[r2SCAN] ordered Zr0.25Ti0.75Si0.75Ge0.25 [Pm] (remark: doubtful: it includes the strain energy of another functional's geometry): heat of formation = -0.77 eV per atom
[HSE06@PBE] β-Sn3N4 [P63/m]: calculated smallest valence-to-conduction band gap at the same k-point = 1.317 eV [measured: Sn3N4 (Fd-3m): band gap 1.6 eV (powder, soft X-ray absorption and emission spectroscopy)]
[WC] Cu2Sb [P4/nmm], under biaxial strain of +1.5% in the (001) plane: calculated band gap E_g = 0.00 eV [measured: unstrained Cu2Sb (P4/nmm): band gap 0 eV (a metal, no gap)]
[PBE] Ag5CuSn2 [Pm], under biaxial strain of +1% in the (001) plane: cell volume per atom = 18.7 Å³ per atom
[SevenNet-l3i5 (machine-learned potential)] SrCdS2O8 [Amm2]: heat of formation = -1.78 eV per atom
[PBEsol] Ca3AsSb [Pm-3m], uniaxial strain ∥ [110]: +2.4%, transverse dimensions constant: average nearest-neighbor distance = 2.950 Å, minimum first-shell distance around Sb = 3.835 Å, d_max from Sb to its first coordination shell = 3.927 Å
[LDA (VWN)] PtNi2 [I4/mmm]: electronic density of states near the Fermi level (within about 0.2 eV) = 1.739 states/eV per atom, average v_F = 2.668 10⁵ m/s, spin polarisation in the vicinity of the Fermi level = -65.80 %, largest local magnetic moment (spin contribution) = 0.688 Bohr magnetons
[r²SCAN+SOC] WGeSi [I4mm], under 6 GPa pressure: electronic density of states near the Fermi level (within about 0.2 eV) = 0.091 states/eV per atom
[GFN1-xTB (tight binding)] CoNiSi4 [Imma]: energy relative to the ordered R-3m structure = -2.003 meV/atom
[PET-OMAD-S (machine-learned potential)] ordered AlP0.5As0.5 [P-4m2]: minimum optical phonon frequency ω_min at the Γ point (imaginary modes negative) = 108.6 cm⁻¹
[PET-OMat-S (machine-learned potential)] Pb5SnSe6 [P2/m], under biaxial strain of -0.8% in the (010) plane: cell volume per atom = 29.4 Å³ per atom
[EAM (force field)] CoMo3 [Immm] (remark: not the ground state): shear modulus (VRH average) = 90.79 GPa, Young's modulus (Voigt–Reuss–Hill average) = 233.9 GPa, Voigt-Reuss-Hill Poisson ratio ν_VRH = 0.288, v_L (polycrystal) = 5.633 km s⁻¹, isotropic aggregate V_S = 3.072 km s⁻¹, Debye temperature derived from elastic moduli = 414.0 K
[LDA] Cr3AlB4 [Pmmm], +3% uniaxial deformation along [010]: electronic density of states near the Fermi level (within about 0.2 eV) = 0.495 states/eV per atom
[optB88-vdW] Sn4As3 [R-3m], +3.6% uniaxial deformation along [1-100]: strain energy = 7.566 meV/atom, applied uniaxial stress (σ > 0 for tension) = 2.275 GPa
[PBE] Re3B [Cmcm], uniaxial strain ∥ [100]: -2.4%, transverse dimensions constant (remark: doubtful): strain energy = 14.49 meV/atom
[PBEsol] Co2PtNi2 [R3m]: magnetic moment per atom = 0.98 μB/atom